Simulation summary

trigonal Mg₂Al₂S₃Te₂ in P3̄m1, at p = 1.5 GPa; r²SCAN+D3(BJ) (remark: without LO-TO splitting); highest Γ-point phonon frequency: 585 cm⁻¹
VTiCN in R3m, at 2.5 GPa; HSE06; N(E) within ~0.2 eV of EF: 0.294 states/eV per atom; average electron speed at the Fermi level: 5.771 10⁵ m/s
hexagonal GaBNAs in P6̄m2, biaxially strained by +0.5% in the (0001) plane; B3PW91; calculated direct band gap: 1.076 eV
monoclinic AgZrPO₅ in C2/c; LDA; calculated direct band gap: 2.815 eV
orthorhombic TiSSe in Pnma; PBEsol; K0: 32 GPa
monoclinic C₂H₃AgClN in P2₁/m, at p = 3 GPa; PBEsol+D3; atomic volume: 10.9 Å³/atom
monoclinic InAl₃N₃As in Pm, at p = 8 GPa; r2SCAN; atomic volume: 13.4 Å³/atom
Mg2SnPbS2Se2 in Cm, +2% uniaxial strain along [001], other dimensions held; r2SCAN (remark: without LO-TO splitting); highest Γ-point phonon frequency: 281 cm⁻¹
orthorhombic ZrVWSi₆ in Fmm2; r²SCAN-L; N(E) within ~0.2 eV of EF: 0.254 states/eV per atom
YAu2Ga3 in P6/mmm; MS0; calculated band gap: 0.00 eV
rhombohedral Mo₂AlC in R3̄m, with the lattice vectors of Ti₂AlC; PBEsol (remark: without LO-TO splitting); highest Γ-point phonon frequency: 622 cm⁻¹
orthorhombic VW₃N₄ in Amm2, with the lattice vectors of TaW₃N₄; LDA; N(E) within ~0.2 eV of EF: 0.538 states/eV per atom
monoclinic Mg₂ZnAsClI₂ in Pm; PBEsol; relative permittivity εr (electronic contribution, averaged over directions): 4.814; n_avg (long-wavelength limit, mean over directions): 2.194
monoclinic NaAgO₂ in C2/c; LDA; atomic volume: 13.9 Å³/atom
Cd3ZnO4 in P-43m, -1% biaxial strain in the (110) plane; HSE06; calculated direct band gap: 1.209 eV; E_strain: 1.358 meV per atom; average in-plane normal stress (+ tensile, − compressive): -1.425 GPa [observed: unstrained Cd3ZnO4 (alloy, Fm-3m): optical gap 2.8 eV]
monoclinic Hf₂N₂AtBr in C2/c; HSE06+D3(BJ); ΔHf: -1.77 eV per atom
WSTe in R3m; GW (G0W0 from PBE); calculated band gap: 0.90 eV
orthorhombic WRuIrCo in Pmmm; HSE06; calculated band gap: 0.00 eV
Li4Al4SiGe3 in P-43m; PBEsol; K0: 62 GPa
rhombohedral CsKBr₂ in R3̄m, at p = 2 GPa; r2SCAN; lowest zone-center optical phonon frequency (negative if imaginary): 73.75 cm⁻¹
trigonal Ba₃Cu₂Cd₂As₄ in P3̄m1; HSE06; lowest zone-center optical phonon frequency (negative if imaginary): 38.20 cm⁻¹
Sc6SiGe2Se3 in C2/m; PBEsol; N(E) within ~0.4 eV of EF: 0.297 states/eV per atom; GH: 44.83 GPa; Hill-averaged Young's modulus: 113.8 GPa; maximum zone-centre vibrational frequency of the computational cell: 334.6 cm⁻¹; energy of mixing ΔE_mix (reference states: Sc₂GeSe and Sc₂SiSe, both in space group R3̄m): 0.004 meV per atom; Poisson's ratio (Voigt–Reuss–Hill average): 0.270
AgZnAsS4 in I-4; PBEsol; static dielectric constant ε0: 11.3
GaAlAs2 in P3m1, +1% biaxial strain in the (0001) plane; PBEsol; calculated direct band gap: 0.582 eV